Computed values

1. BeP2O6 (space group C2/m): r2SCAN+rVV10 net magnetic moment μ 0.00 μ_B/atom
2. β-BaCu4S3: HSE computed min. direct gap 1.19 eV
3. scheelite-type ZrSiO4: r²SCAN static dielectric constant 14.9 [observed: ZrSiO4 (zircon, I41/amd): static permittivity = 12 (293 K)]
4. SnI2 (space group Pnma): HSE computed min. direct gap 2.28 eV [observed: SnI2 (layered 2H-PbI2 type (1T) monolayer, P-3m1): band gap = 2.94 eV (monolayer, film, scanning tunnelling spectroscopy)]
5. HgPtS2 (space group P2_1/c): HSE computed band gap 2.03 eV
6. NaHoTi2O6 (space group Pmn21): HSE (remark: 4f levels left out) computed min. direct gap 4.16 eV
7. AgTaO3 (space group R-3c): r²SCAN volume 12.1 Å3/atom [observed: AgTaO3 (R3c): volume = 12.10 Å³/atom (diffraction)]
8. CaGa2Br4 (space group Cmmm): HSE computed band gap 2.44 eV